Ir3Pt (Pm-3m) by WC → DOS near E$_F$ (about ±0.2 eV) 1.226 states/eV per atom
Si2CGe (Cm), -1.5% biaxial strain in the (001) plane by rVV10 → DOS near E$_F$ (about ±0.2 eV) 0.348 states/eV per atom, mean biaxial stress (tension positive) -1.410 GPa
PbFeO2 (P4/mmm) by DFT-r2SCAN → DOS near E$_F$ (about ±0.2 eV) 0.267 states/eV per atom, ⟨v$_F$⟩ 3.329 10⁵ m/s, near-E$_F$ spin polarization -56.05 %, maximum spin magnetic moment on a single atom 3.403 μB
MnPdCoNi$_5$ (Pmm2, orthorhombic) by DFT-PBE → DOS near E$_F$ (about ±0.2 eV) 1.265 states/eV per atom, near-E$_F$ spin polarization -43.67 %, maximum spin magnetic moment on a single atom 3.043 μB
NiFe (R$\bar{3}$m, rhombohedral) by DFT-PBE → DOS near E$_F$ (about ±0.2 eV) 0.904 states/eV per atom, near-E$_F$ spin polarization -60.86 %, maximum spin magnetic moment on a single atom 2.571 μB, ΔE (vs. C2/m phase) 10.98 meV/atom [lab value: Fe0.5Ni0.5 (alloy, Fm-3m): ordered moment 2.6 μB (for Fe, neutron diffraction and magnetometry)]
LaIrP (I4$_1$md, tetragonal), (110) biaxial strain, ε$_∥$ = -2.25%, ε$_⊥$ = 0 by SCAN → DOS near E$_F$ (about ±0.2 eV) 0.642 states/eV per atom
Ca$_2$AgAuP$_2$ (P$\bar{6}$m2, hexagonal), keeping the Sr$_2$AgAuP$_2$ lattice by DFT-r2SCAN (remark: doubtful) → DOS near E$_F$ (about ±0.2 eV) 0.030 states/eV per atom
SnGe (I$\bar{4}$m2, tetragonal), +2.4% [110] uniaxial strain by revPBE → DOS near E$_F$ (about ±0.2 eV) 0.470 states/eV per atom, ⟨v$_F$⟩ 12.03 10⁵ m/s
C15 YAl$_2$, (001) biaxial strain, ε$_∥$ = +1.5%, ε$_⊥$ = 0 by DFT-PBEsol → DOS near E$_F$ (about ±0.2 eV) 0.596 states/eV per atom, energy relative to the unstrained structure 5.539 meV/atom, mean biaxial stress (tension positive) 3.042 GPa
B2 MgAg (Pm$\bar{3}$m, cubic) by DFT-PBEsol → DOS near E$_F$ (about ±0.2 eV) 0.285 states/eV per atom, ⟨v$_F$⟩ 12.87 10⁵ m/s, melting temperature 1102 K [lab value: melting point 820 °C]
L10 ZnPd (P4/mmm), on the lattice of FePd by AM05+SOC → DOS near E$_F$ (about ±0.2 eV) 0.280 states/eV per atom, ⟨v$_F$⟩ 10.02 10⁵ m/s
HfVN$_2$F$_2$ (Pm, monoclinic) by RPBE → DOS near E$_F$ (about ±0.2 eV) 0.386 states/eV per atom, near-E$_F$ spin polarization 100 %, maximum spin magnetic moment on a single atom 1.054 μB
L12 NbIr$_3$ by DFT-PBE → DOS near E$_F$ (about ±0.2 eV) 0.399 states/eV per atom, ⟨v$_F$⟩ 5.935 10⁵ m/s, shear modulus (VRH average) 205.7 GPa, isotropic Young's modulus in the Voigt–Reuss–Hill (VRH) scheme 507.4 GPa, elastic tensor component C$_{11}$ 525.9 GPa, elastic tensor component C$_{12}$ 212.5 GPa
PdAu$_3$Ag (P3m1, trigonal), keeping the PdAu$_3$In lattice by optB88-vdW → DOS near E$_F$ (about ±0.2 eV) 0.331 states/eV per atom
MnMoSi2 (P21) by DFT-PBE → DOS near E$_F$ (about ±0.2 eV) 0.782 states/eV per atom, near-E$_F$ spin polarization -1.01 %, maximum spin magnetic moment on a single atom 1.652 μB
SrRuO$_3$ (I4/mcm, tetragonal), +0.75% [100] uniaxial strain by DFT-PBEsol → DOS near E$_F$ (about ±0.2 eV) 0.542 states/eV per atom, near-E$_F$ spin polarization -20.19 %, maximum spin magnetic moment on a single atom 0.858 μB, energy relative to the unstrained structure 0.359 meV/atom, uniaxial stress (tension positive) 1.391 GPa [lab value: unstrained SrRuO3 (Pnma): ordered moment 1.4 μB (for Ru, neutron powder diffraction)]
rammelsbergite (NiAs$_2$) by DFT-r2SCAN → DOS near E$_F$ (about ±0.2 eV) 0.363 states/eV per atom
WMoP₂Br₂ (P6̄m2, hexagonal) by PBE+D3(BJ) → DOS near E$_F$ (about ±0.2 eV) 0.918 states/eV per atom
B2 RuZr (Pm$\bar{3}$m, cubic) by rev-vdW-DF2 → DOS near E$_F$ (about ±0.2 eV) 0.321 states/eV per atom, ⟨v$_F$⟩ 6.805 10⁵ m/s
CaMnPb (P4/nmm, tetragonal), keeping the CaMnSn lattice by DFT (LDA) → DOS near E$_F$ (about ±0.2 eV) 0.844 states/eV per atom, near-E$_F$ spin polarization -33.41 %, maximum spin magnetic moment on a single atom 3.965 μB
TiN, keeping the ZrN lattice by DFT-PBE → DOS near E$_F$ (about ±0.2 eV) 0.583 states/eV per atom, ⟨v$_F$⟩ 5.477 10⁵ m/s
FeMn$_2$Pt (Pmmm, orthorhombic) by DFT-r2SCAN (remark: not the ground state) → DOS near E$_F$ (about ±0.2 eV) 0.880 states/eV per atom, ⟨v$_F$⟩ 2.943 10⁵ m/s, near-E$_F$ spin polarization 18.83 %, maximum spin magnetic moment on a single atom 3.327 μB
W$_2$CoSi (F$\bar{4}$3m, cubic) by WC → DOS near E$_F$ (about ±0.2 eV) 0.544 states/eV per atom, ⟨v$_F$⟩ 3.513 10⁵ m/s, near-E$_F$ spin polarization 53.78 %, maximum spin magnetic moment on a single atom 0.816 μB
Rh by MS2 → DOS near E$_F$ (about ±0.2 eV) 1.189 states/eV per atom, ⟨v$_F$⟩ 6.401 10⁵ m/s
hcp Mg (P63/mmc), -2.4% biaxial strain in the (11-20) plane by PBE+D3 → DOS near E$_F$ (about ±0.2 eV) 0.376 states/eV per atom, mean biaxial stress (tension positive) -1.840 GPa
SrZn$_2$ (Fd$\bar{3}$m, cubic) by DFT-PBEsol → DOS near E$_F$ (about ±0.2 eV) 0.700 states/eV per atom
MgHfBi$_2$ (R$\bar{3}$m, rhombohedral) by DFT-PBE → DOS near E$_F$ (about ±0.2 eV) 0.361 states/eV per atom, ⟨v$_F$⟩ 5.563 10⁵ m/s
infinite-layer SrFeO$_2$ (P4/mmm, tetragonal) by DFT-PBEsol → DOS near E$_F$ (about ±0.2 eV) 0.485 states/eV per atom, ⟨v$_F$⟩ 3.257 10⁵ m/s, near-E$_F$ spin polarization -68.73 %, maximum spin magnetic moment on a single atom 2.934 μB [lab value: ordered moment 3.6 μB (for Fe, at 10 K, by neutron diffraction, on a powder)]
TiAs (P6$_3$/mmc, hexagonal), -1.5% [1$\bar{1}$00] uniaxial strain by LDA+SOC → DOS near E$_F$ (about ±0.2 eV) 0.465 states/eV per atom
NaLiNi$_2$O$_4$ (C2/m, monoclinic) by DFT-PBE (remark: doubtful) → DOS near E$_F$ (about ±0.2 eV) 0.131 states/eV per atom, near-E$_F$ spin polarization 91.31 %
CuSe (Fm-3m) by DFT-PBEsol → DOS near E$_F$ (about ±0.2 eV) 0.491 states/eV per atom, ⟨v$_F$⟩ 8.582 10⁵ m/s, ΔE (vs. P63/mmc phase) 15.36 meV/atom
1T-TiSe$_2$, 4 GPa by DFT (LDA) → DOS near E$_F$ (about ±0.2 eV) 0.329 states/eV per atom, ⟨v$_F$⟩ 4.869 10⁵ m/s